DFT results

VRbBr6 (C2/m)
functional: HSE06
volume: 37.1 Å³ per atom

CrWZr4 (P4/mmm)
functional: r2SCAN
volume: 20.3 Å³ per atom

ZrTi2C3 (Immm)
functional: r2SCAN
volume: 11.2 Å³ per atom

Al2InPAs2 (I-4m2)
functional: r²SCAN+D3(BJ)
volume: 23.4 Å³ per atom

AuBO2 (I-42d)
functional: SCAN+rVV10
volume: 9.4 Å³ per atom

TiIrGe (P-6m2), +0.75% uniaxial strain along [0001]
functional: r2SCAN
volume: 15.0 Å³ per atom

MoMgN2 (P63/mmc)
functional: AM05
volume: 9.7 Å³ per atom
measured: volume = 9.68 Å³/atom (298 K, diffraction)

Cd3MgTeS3 (Cm)
functional: HSEsol
volume: 26.1 Å³ per atom

Y5Ge2O12 (C2/m)
functional: r2SCAN
volume: 12.7 Å³ per atom

CaO2 (C2/c), +2% uniaxial strain along [010]
functional: WC
volume: 12.3 Å³ per atom

CuRuScMg (F-43m)
functional: LDA
volume: 14.8 Å³ per atom

tetragonal PtS, uniaxially strained by +2% along [100]
functional: rVV10
volume: 19.7 Å³ per atom
measured: unstrained PtS (P42/mmc): volume = 18.36 Å³/atom (diffraction)